Simulation summary

| Compound | Symmetry | Theory | Cell volume per atom [Å3/atom] | expt. |
|---|---|---|---|---|
| Mn2Sb2O7 | Fd-3m | r2SCAN meta-GGA | 11.9 | Mn2Sb2O7 (P3121): volume 11.81 Å³/atom (diffraction) |
| ScInN2 | Pmc21 | r2SCAN meta-GGA | 14.9 | - |
| AgMg2InS4 | Pmn2_1 | r²SCAN+rVV10 | 23.4 | - |
| Sr2LuPt7P3 | I-4m2 | r2SCAN meta-GGA | 18.0 | - |
| Pd2InO4 | I4_1/a | r2SCAN meta-GGA | 11.3 | - |
| LiMg2InTe4 | I-42m | r²SCAN+rVV10 | 33.1 | - |
| KCoO2 | P4/nmm | r2SCAN meta-GGA | 14.2 | volume 14.36 Å³/atom (diffraction) |
| In2Ga4O9 | P-3c1 | r²SCAN+rVV10 | 10.6 | - |
| HgTi3N2 | P63/mmc | r2SCAN meta-GGA | 12.6 | - |
| Zr5Zn4 | P6_3/mcm | r2SCAN meta-GGA | 19.1 | - |
| Ho4PdZn3 | P4/mmm | r2SCAN meta-GGA | 21.6 | - |
| ZnAs | Pbca | HSEsol | 19.0 | volume 19.46 Å³/atom (100 K, diffraction) |
| AcOBr | P4/nmm | rev-vdW-DF2 | 23.0 | volume 22.62 Å³/atom (diffraction) |
| PuPd8 | I4/mmm | r2SCAN meta-GGA | 16.0 | - |
| ErWC2 | Pnma | r2SCAN meta-GGA | 12.7 | - |
| CsBr3 | Pnma | r2SCAN meta-GGA | 40.4 | - |
| K2NiF4-type Ca2SiO4 | - | r2SCAN meta-GGA | 10.6 | Ca2SiO4 (P21/c): volume 12.38 Å³/atom (diffraction) |
| Nb2BN | Cmcm | GGA-PBEsol | 10.8 | - |
| La4Rh2Br3 | R-3m | r²SCAN+D4 | 30.5 | - |
| Ag2CuSbTe4 | I-42m | r²SCAN+rVV10 | 30.7 | - |
| MnTi2S6 | P-3m1 | r²SCAN+U | 20.4 | - |
| BaBi2Nb2O9 | Cmc2_1 | HSEsol | 13.9 | - |
| MoOF3 | P21/c | HSEsol | 14.5 | - |
| Cu2NiSiO5 | C2/c | r²SCAN+U | 10.5 | - |
| Ba2(CN2)Cl2 | C2/m | HSE06 hybrid DFT | 25.0 | - |
| Sc6SiS5 | C2/m | r2SCAN meta-GGA | 18.2 | - |
| Cu3PSe4 | Pmn2_1 | r²SCAN+rVV10 | 20.1 | volume 20.45 Å³/atom (diffraction) |
| HfGeH | Cmcm | r2SCAN meta-GGA | 13.0 | - |
| Ba3Fe3TaSi2O14 | P321 | r2SCAN meta-GGA | 14.5 | - |
| SrCu(SO3)2 | C2/c | r²SCAN+U | 14.1 | - |
| NaAl5Ti2O12 | Pbam | HSE06 hybrid DFT | 10.1 | volume 10.28 Å³/atom (diffraction) |
| γ-LiBO2 | - | r²SCANh | 7.1 | LiBO2 (P21/c): volume 9.26 Å³/atom (diffraction) |